DFT results

IO₆PtRb in P3̄1c, no. 163 was studied in SevenNet-0 (machine-learned potential), where its formation energy from the elements equals -0.76 eV atom⁻¹. Within PET-OMat-S (machine-learned potential), Mg2HgZnSe4 in R3m is found to have a second-order elastic constant C44 of 14.42 GPa, a VRH Poisson's ratio of 0.337, a longitudinal acoustic velocity (polycrystalline average) of 3.754 km s⁻¹, a shear sound speed (polycrystalline) of 1.862 km s⁻¹ and a Debye temperature (elastic) of 207.3 K. N₂OTaY in Ima2, no. 46 was studied in HLE17, where its harmonic mean of the directional hole effective masses equals 1.736 m0. bismite (Bi₂O₃) was studied in HSE06, where its calculated energy band gap equals 3.31 eV. In experiments on Bi2O3 (P21/c), the band gap is 2.79 eV (monoclinic alpha (JCPDS 71-2274), powder, UV-vis diffuse reflectance). Within MACE-MPA-0 (machine-learned potential), In₈O₈STe₃ in P4/mmm, no. 123 (remark: without LO-TO splitting) is found to have a highest Γ-point phonon frequency of 572 cm⁻¹. Within PBEsol, wurtzite HgSe is found to have a G_Hill of 13.86 GPa, a Hill-averaged Young's modulus of 38.28 GPa, a second-order elastic constant C11 of 74.09 GPa, a second-order elastic constant C12 of 48.51 GPa, a second-order elastic constant C13 of 38.27 GPa and a second-order elastic constant C33 of 82.44 GPa. In the lab, HgSe (F-43m) shows a shear modulus of 14.8 GPa (isotropic average of measured elastic constants). Within r2SCAN, CoMo in Pm3̄m, no. 221 (remark: not the ground state) is found to have a second-order elastic constant C44 of 140.1 GPa, a maximum site-projected spin moment of 1.795 μ_B and a VRH Poisson's ratio of 0.405. CaGe₂IrV in I4̄m2, no. 119 was studied in r2SCAN, where its density of states within about 0.2 eV of the Fermi energy equals 0.607 states/eV per atom, its spin polarisation of the electronic states near the Fermi level equals 40.67 % and its maximum site-projected spin moment equals 1.531 μ_B.